Computed values

[r2SCAN+rVV10] C12H12Cl3FN4O3S (P1, No. 1): average volume per atom = 11 A^3/atom
[DFT-r2SCAN] Mg2HfZr (P2_1/m, No. 11): average volume per atom = 23 A^3/atom
[DFT-r2SCAN] Zr3IrC (Cmcm, No. 63): average volume per atom = 17 A^3/atom
[DFT-r2SCAN] Sc8SbTe3 (Pm): average volume per atom = 24 A^3/atom
[DFT-r2SCAN] PtAs2 (Pnnm, No. 58): average volume per atom = 19 A^3/atom [expt.: PtAs2 (Pa-3): volume 17.70 Å³/atom (diffraction)]
[DFT-r2SCAN] Ca5Au6Ga4 (Cm, No. 8): average volume per atom = 22 A^3/atom
[DFT-r2SCAN] HfCuAl2 (Cmcm, No. 63): average volume per atom = 16 A^3/atom
[DFT-r2SCAN] Ba2Zn2AsPO (Cm, No. 8): average volume per atom = 22 A^3/atom
[r2SCAN+rVV10] BS (R3m, No. 160): average volume per atom = 14 A^3/atom
[DFT-r2SCAN] CrAu5 (Amm2, No. 38): average volume per atom = 17 A^3/atom
[DFT-r2SCAN] Rb2AsF6 (Fm-3m, No. 225): average volume per atom = 18 A^3/atom
[DFT-r2SCAN] NiSnOS (P-1, No. 2): average volume per atom = 17 A^3/atom
[r2SCAN+rVV10] Rb(O2)F2 (P-1, No. 2): average volume per atom = 17 A^3/atom
[DFT-r2SCAN] ScPd8Te2 (Immm): average volume per atom = 17 A^3/atom
[DFT-r2SCAN] TbScS3 (Pnma): average volume per atom = 21 A^3/atom
[r2SCAN+rVV10] AuPSe4 (P-1, No. 2): average volume per atom = 29 A^3/atom
[DFT-r2SCAN] Hf3TiN4 (Pm-3m, No. 221): average volume per atom = 11 A^3/atom
[DFT-r2SCAN] KRaYB6O12 (R3, No. 146): average volume per atom = 13 A^3/atom
[r2SCAN+rVV10] TlNp2Br6 (C2/m, No. 12): average volume per atom = 37 A^3/atom
[r2SCAN+rVV10] C14H13IN2O3 (P-1, No. 2): average volume per atom = 10 A^3/atom
[r2SCAN+rVV10] InGa2Te4 (I-42m): average volume per atom = 33 A^3/atom
[r2SCAN+rVV10] CuSe4S2Br2 (P-1, No. 2): average volume per atom = 25 A^3/atom
[DFT-r2SCAN] Ti3Mo3Ga2 (R32, No. 155): average volume per atom = 15 A^3/atom
[r2SCAN+rVV10] CsRb2TlBr4 (P2/m, No. 10): average volume per atom = 41 A^3/atom